We ran PBEsol on NbPb$_{2}$ScO$_{6}$ (space group Pmm2) (remark: doubtful: it includes the strain energy of another functional's geometry) and found that its formation energy is -2.34 eV per atom.
When Ge5C3 (space group P-43m) (+2% uniaxial strain along [001], other dimensions held) is calculated with GFN1-xTB (tight binding), the energy relative to the unstrained cell is 3.618 meV/atom and the uniaxial stress, positive in tension is 3.761 GPa.
When NaRbHI (space group P4mm) is calculated with revPBE, the electron effective mass is 0.46 electron masses.
When Al$_{2}$TeSe (space group R3m) is calculated with LDA, the elastic constant C13 is 11.29 GPa, the elastic constant C33 is 31.08 GPa, the elastic constant C44 is 8.11 GPa and the Poisson's ratio (Hill average) is 0.256.
When Pb$_{2}$SSe (space group R-3m) is calculated with PBE, the shear modulus (Hill average) is 29.17 GPa, the Young's modulus (Hill average) is 73.31 GPa, the elastic constant C11 is 86.97 GPa, the elastic constant C12 is 26.32 GPa and the elastic constant C13 is 37.56 GPa.
When YScGaN3 (space group Imm2) (+3% biaxial strain in the (001) plane) is calculated with MACE-MPA-0+D3(BJ) (machine-learned potential), the energy relative to the unstrained cell is 23.88 meV/atom and the mean in-plane stress, positive in tension is 10.44 GPa.
We ran PET-OMat-S (machine-learned potential) on In$_{2}$Pt (space group I4/mcm) and found that its elastic constant C44 is 16.61 GPa, its Poisson's ratio (Hill average) is 0.374, its longitudinal speed of sound in a polycrystal is 3.323 km/s, its transverse speed of sound in a polycrystal is 1.490 km/s and its elastic Debye temperature is 181.0 K.
We ran r2SCAN on zirconium monosulfide (ZrS) (space group P4/nmm) (+2% (100) biaxial strain, out-of-plane dimension fixed) and found that its density of states within about 0.2 eV of the Fermi level is 0.630 states/eV per atom, its mean Fermi velocity is 5.093 10⁵ m/s, its energy relative to the unstrained cell is 9.981 meV/atom and its mean in-plane stress, positive in tension is 4.285 GPa.
We ran MACE-MPA-0 (machine-learned potential) on NbPbSr$_{2}$O$_{6}$ (space group P4/mmm) (remark: without LO-TO splitting) and found that its highest zone-center phonon is 663 cm⁻¹.
We ran PBEsol on Ga$_{5}$InAs$_{6}$ (space group Pmm2) and found that its lattice constant a is 4.050 Å, its lattice constant b is 12.18 Å, its lattice constant c is 5.723 Å, its density is 5.368 g/cm³, its mean distance to the nearest neighbour is 2.464 Å and its shortest distance from As to its first shell of neighbours is 2.443 Å.
We ran SCAN on PbCsBr$_{2}$I (space group P4/mmm) (+1.6% (100) biaxial strain, out-of-plane dimension fixed) and found that its theoretical band gap is 1.62 eV.
When PbCo$_{4}$Fe$_{2}$Si (space group R-3m) (+1% (0001) biaxial strain, out-of-plane dimension fixed) is calculated with PBEsol, the magnetic moment is 1.20 μB per atom.
When MgGeO$_{2}$ (space group Cm) (at a pressure of 2 GPa) is calculated with rev-vdW-DF2, the volume is 11.7 Å³ per atom.
When Co$_{6}$TiGe$_{6}$ (space group P6/mmm) is calculated with PBEsol, the volume is 12.5 Å³ per atom.
When NbTaN$_{2}$ (space group P-6m2) (biaxially strained by +2% in the (0001) plane) is calculated with LAK, the theoretical band gap is 0.00 eV.
We ran PBE+U on Fe$_{3}$TlO$_{6}$ (space group P2/c) and found that its formation energy is -1.45 eV per atom.
We ran PBE on wurtzite beryllium selenide and found that its volume is 17.4 Å³ per atom.
When WMg$_{2}$B$_{6}$ (space group P6/mmm) (biaxially strained by +2% in the (0001) plane) is calculated with PBE, the density of states within about 0.2 eV of the Fermi level is 0.261 states/eV per atom.
We ran LDA on Al3PAs2 (space group I-4m2) and found that its density is 3.341 g/cm³, its mean distance to the nearest neighbour is 2.406 Å, its lattice constant a is 3.946 Å, its lattice constant c is 16.70 Å and its mean distance from the Al site to its 4 nearest neighbours is 2.415 Å.
When AlB2-type HfB2 (space group P6/mmm) is calculated with LDA (VWN)+SOC, the theoretical band gap is 0.00 eV. In the lab, it shows a band gap of 0 eV (a metal, no gap).
When rock salt niobium carbide (space group Fm-3m) is calculated with PET-OMat-S (machine-learned potential), the longitudinal speed of sound in a polycrystal is 7.963 km/s, the transverse speed of sound in a polycrystal is 4.434 km/s and the elastic Debye temperature is 652.6 K. In experiments on it, the Debye temperature is 790 K (calorimetric, T³ term of the low-temperature heat capacity).
We ran PBE on Sb$_{2}$TaOsO$_{8}$ (space group I-4) and found that its spin polarisation near the Fermi level is -27.32 %.
When Zn$_{4}$CdS$_{5}$ (space group R3m) is calculated with PBEsol, the formation energy is -0.77 eV per atom.
When BST50 (BaSrTi$_{2}$O$_{6}$) (space group Cm) (biaxially strained by +2% in the (001) plane) is calculated with MACE-MPA-0+D3(BJ) (machine-learned potential), the volume is 12.9 Å³ per atom.
When GaIn$_{5}$N$_{6}$ (space group P3m1) (uniaxial ε_[11-20] = -3%, ε$_{⊥}$ = 0) is calculated with PET-OMat-S (machine-learned potential), the energy relative to the unstrained cell is 9.143 meV/atom and the uniaxial stress, positive in tension is -6.495 GPa.
We ran SevenNet-l3i5 (machine-learned potential) on Ag2Cu2Al3 (space group I4mm) (+0.5% biaxial strain in the (001) plane) (remark: doubtful: it relaxed to a cell whose proportions differ from the given one's by over 8%) and found that its volume is 15.3 Å³ per atom.
We ran PBE on TiMn5Sn2 (space group Amm2) (remark: doubtful) and found that its longest distance from Ti to its first shell of neighbours is 2.998 Å.
When gallium phosphide (GaP) is calculated with HSE06@PBE, the theoretical smallest direct gap is 2.793 eV. Experimentally, it has a smallest direct gap of 2.88 eV.
When Ta3CN2 (space group Amm2) (+1.5% biaxial strain in the (010) plane, other dimensions held) is calculated with PBEsol, the mean distance to the nearest neighbour is 2.102 Å, the shortest distance from N to its first shell of neighbours is 2.043 Å and the longest distance from N to its first shell of neighbours is 2.198 Å.
When PtLi (space group P2$_{1}$3) is calculated with PBE, the density of states within about 0.2 eV of the Fermi level is 0.611 states/eV per atom.
We ran PBEsol on InCu$_{2}$ScO$_{4}$ (space group C2/m) (under uniaxial strain of +1.5% in the [001] direction) and found that its electron effective mass is 0.51 electron masses.
We ran PET-MAD-S 1.6 (machine-learned potential) on Ba2ZrSnO6 (space group P4/mmm) and found that its elastic constant C44 is 94.11 GPa.